{"compound": "1T-PdSe2", "system": "uniaxial strain ∥ [0001]: -2%", "method": "rev-vdW-DF2", "remark": "without LO-TO splitting", "maximum zone-center phonon frequency (no LO-TO splitting) [cm⁻¹]": 219, "lab value": "unstrained PdSe2 (orthorhombic puckered pentagonal layered, Pbca): highest zone-centre phonon = 271.5 cm⁻¹ (300 K, Raman)"}